Simulation summary

At the PBEsol level, the tantalum niobium carbide TaNbC2 (R-3m, rhombohedral) (+0.75% [0001] uniaxial strain) shows a unit-cell edge length a of 3.136 Å, a lattice parameter c of 15.53 Å, a density of 11.22 g/cm3, a mean NN distance of 2.220 Å, a minimum distance from Nb to its nearest neighbors of 2.236 Å and a longest Nb–neighbour distance in the first coordination sphere of 2.236 Å.

According to PBEsol, intermetallic Pd3AuCu4 (Pmm2, orthorhombic) (-1% [001] uniaxial strain) has a V/N of 13.3 Å3/atom.

According to PBEsol, the hafnium titanium niobium silicide HfTi2NbSi8 (Amm2, orthorhombic) has a unit-cell edge length a of 7.181 Å, a lattice parameter b of 3.548 Å, a lattice parameter c of 13.73 Å, a density of 5.617 g/cm3, a mean NN distance of 2.509 Å and a minimum distance from Hf to its nearest neighbors of 2.653 Å.

According to PBEsol, Zn4S3Se (P3m1, trigonal) has a unit-cell edge length a of 3.832 Å, a lattice parameter c of 12.59 Å, a density of 4.529 g/cm3 and a mean NN distance of 2.334 Å.

According to PBEsol, Gd2SiMoO8 (I-4, tetragonal) ((001) plane strained biaxially by +0.75%) has a calculated band gap of 2.31 eV.

According to MACE-MPA-0 (machine-learned potential), the magnesium phosphide Mg3P2 (Pn-3m, cubic) has a V/N of 21.6 Å3/atom. Experiment gives it a volume of 20.75 Å³/atom (diffraction).

According to SevenNet-l3i5 (machine-learned potential), SiWO5 (I4mm, tetragonal) (remark: without LO-TO splitting) has a highest optical phonon frequency at Γ of 1019 cm-1.

At the PET-MAD-S 1.6 (machine-learned potential) level, an ultrathin sheet of Sn2PtS4Se2 (+0.8% equibiaxial in-plane strain) (remark: without LO-TO splitting) shows a highest optical phonon frequency at Γ of 313 cm-1.

At the PET-OMAD-S (machine-learned potential) level, an ultrathin sheet of tantalum telluride TaTe2 shows a lowest optical phonon frequency at Γ (imaginary shown as negative) of 110.9 cm-1.

At the PBEsol level, In5GaBi6 (P-4m2) (+0.75% biaxial strain in the (100) plane) shows a lattice parameter c of 14.57 Å, a density of 9.145 g/cm3, a mean NN distance of 3.075 Å, a minimum distance from Ga to its nearest neighbors of 3.027 Å, a longest Ga–neighbour distance in the first coordination sphere of 3.047 Å and a lattice strain Δd/d0 of the (100) planes of -0.697 %.

According to PET-OMat-S (machine-learned potential), B2 AuZn (Pm-3m) has a V/N of 16.2 Å3/atom. In the lab, it shows a volume of 15.48 Å³/atom (diffraction).

According to PBE, the barium calcium hafnium oxide BaCaHf2O6 (Fm-3m, cubic) has a V/N of 14.3 Å3/atom.

At the PBE+D3(BJ) level, NiPS3 (C2/m, monoclinic) (shear strain of +4.5% between the [100] and [010] directions) shows a mean NN distance of 2.106 Å, a minimum distance from S to its nearest neighbors of 2.029 Å and a longest S–neighbour distance in the first coordination sphere of 2.046 Å.

According to CHGNet 0.3.0 (machine-learned potential), CaF2-type NiSi2 has a V/N of 13.1 Å3/atom. In the lab, it shows a volume of 13.17 Å³/atom (diffraction).

According to MACE-MPA-0 (machine-learned potential), Si2C3 (Imma, orthorhombic) (under 3 GPa pressure) (remark: doubtful: it relaxed to a cell whose proportions differ from the given one's by over 8%) has a V/N of 9.2 Å3/atom.

According to WC, CuZnSSe (P3m1, trigonal) (+2% biaxial strain parallel to (10-10), zero out-of-plane strain) has a calculated band gap of 0.00 eV.